Simulation summary

At the DFT-PBE level, a (001)-oriented rutile-type SiO<sub>2</sub> surface (film thickness 8.1 Å) shows a conduction band minimum below the vacuum level of 4.15 eV. In experiments on SiO2 (amorphous), the electron affinity is 0.9 eV (298 K).

According to PBEsol+D3(BJ), a two-dimensional (2D) nanosheet of InSe in No. 160 (layer count 2) has a conduction band minimum below the vacuum level of 4.65 eV. Experiment gives InSe (layered, R3m) an electron affinity of 4.45 eV (few layers).

At the DFT-PBE level, the (110) surface of HfSiO4 in F-43m (8.7 Å film) shows a conduction band minimum below the vacuum level of 5.14 eV.

According to DFT-PBEsol, a sheet of Hf3S4Se2 has a conduction band minimum below the vacuum level of 5.15 eV.

According to DFT-PBE, a neutral W vacancy in a sheet of WS2 (36-atom cell) has a conduction band minimum below the vacuum level of 5.36 eV.

According to PBE+D3, a (11-20)-oriented Cd<sub>5</sub>SSe<sub>2</sub>Te<sub>2</sub> surface in No. 160 (film thickness 4.5 Å) has a conduction band minimum below the vacuum level of 3.47 eV.

At the HSE06@PBE level, a (010)-oriented alpha-PbF<sub>2</sub> surface (film thickness 5.8 Å) shows a conduction band minimum below the vacuum level of 1.47 eV.

According to HSE06@PBE, a (11-20)-oriented ordered Ga<sub>0.5</sub>Al<sub>0.5</sub>As surface in No. 156 (film thickness 10.0 Å) has a conduction band minimum below the vacuum level of 3.74 eV.

At the DFT-PBE level, a (11-20)-oriented ordered Ga<sub>0.6</sub>Al<sub>0.4</sub>Sb surface in No. 160 (film thickness 6.6 Å) shows a conduction band minimum below the vacuum level of 4.61 eV.

According to revTPSS, the (001) surface of rutile (TiO<sub>2</sub>) (film thickness 7.4 Å) has a conduction band minimum below the vacuum level of 3.92 eV. Measurements on TiO2 (rutile, P42/mnm) find an electron affinity of 4 eV (single crystal, derived from Au barrier height, assuming effective mass 9 m0, Au Schottky barrier).

At the DFT-PBE level, a two-dimensional (2D) nanosheet of Cr<sub>2</sub>SnSiSe<sub>6</sub> (remark: doubtful) shows a conduction band minimum below the vacuum level of 4.86 eV.

According to DFT-PBE, a (0001)-oriented A-type Sc<sub>2</sub>O<sub>3</sub> surface (film thickness 16.7 Å) has a conduction band minimum below the vacuum level of 3.18 eV.

According to DFT-PBE, a (110)-oriented V<sub>2</sub>MgO<sub>6</sub> surface in No. 12 (film thickness 6.5 Å) has a conduction band minimum below the vacuum level of 4.92 eV.

At the DFT-PBEsol level, a (11-20)-oriented Be<sub>4</sub>CdS<sub>3</sub>Se<sub>2</sub> surface in No. 160 (film thickness 5.4 Å) shows a conduction band minimum below the vacuum level of 3.90 eV.

According to LAK, a (001)-oriented alpha-PbO2-type SnO<sub>2</sub> surface (film thickness 7.9 Å) has a conduction band minimum below the vacuum level of 6.37 eV. Experiment gives SnO2 (P42/mnm) an electron affinity of 4.45 eV.

According to r²SCAN+D3(BJ), a two-dimensional (2D) nanosheet of β-GaS (layer count 2) has a conduction band minimum below the vacuum level of 3.87 eV.